Computed values

barium disulfide [C2/c, monoclinic] / GW (G₀W₀@PBE) / calculated band gap 3.2 eV [expt.: BaS2 (C2/c): optical gap 2.7 eV (give or take 0.1, taken as an indirect gap, at room temperature, from a Tauc plot of transmittance, on a polycrystalline film)]
ordered In0.75Al0.25P [P3m1, trigonal] / HSE06@PBE / calculated band gap 1.9 eV [expt.: In0.75Al0.25P (alloy, P63mc): band gap 2.05 eV (nanostructure, 300 K, cathodoluminescence)]
(101)-oriented zinc gallium sulfide surface [I-42m, tetragonal], 9.3 Å thick / HSE06+D4 / calculated band gap 3.2 eV
Mg4ZnO5 [I4/m] / PBE / calculated band gap 3.2 eV